M-yttrium orthoniobate, -2.25% isotropic strain within the (010) plane | CHGNet 0.3.0 (machine-learned potential) | volume: 12.5 Å³ per atom; vs measured: unstrained YNbO4 (C2/c): volume 12.36 Å³/atom (diffraction)
hexagonal hafnium mononitride (space group P6_3/mmc, hexagonal), -2.25% strain applied along the [0001] axis | DFT-r2SCAN | volume: 11.4 Å³ per atom; vs measured: unstrained HfN (Fm-3m): volume 11.53 Å³/atom (diffraction)
tetragonal RuMnPt3Ni intermetallic (space group P4mm, tetragonal), at p = 2 GPa | DFT-PBEsol | volume: 13.6 Å³ per atom
SnPbAs2 (space group R3m) | DFT (LDA) | volume: 24.3 Å³ per atom
trigonal titanium indium gallium nitride Ti9In2GaN3 (space group P-3m1, trigonal) | DFT-r2SCAN | volume: 14.4 Å³ per atom
tetragonal Ag2NaPS4 (space group I-42m, tetragonal) | optB88-vdW | volume: 22.9 Å³ per atom
orthorhombic stannous oxide (space group Pca2_1, orthorhombic) | rev-vdW-DF2 | volume: 19.5 Å³ per atom; vs measured: SnO (P4/nmm): volume 17.46 Å³/atom (diffraction)
trigonal As5GaSe6Te3 (space group P3m1, trigonal) | MACE-MPA-0+D3(BJ) (machine-learned potential) | volume: 24.0 Å³ per atom
trigonal ordered In0.5Ga0.5As (space group P3m1, trigonal) | GFN1-xTB (tight binding) | volume: 25.3 Å³ per atom
Ca3Au2Hg2Sb4 (space group P-3m1) | PET-OMAD-S (machine-learned potential) | volume: 26.0 Å³ per atom
trigonal AlGa3S2Se2 (space group P3m1, trigonal), -1.2% strain applied along the [1-100] axis | HSE06+D3 | volume: 23.4 Å³ per atom
tetragonal NbW4Co5 intermetallic (space group P4/mmm, tetragonal) | DFT-r2SCAN | volume: 13.2 Å³ per atom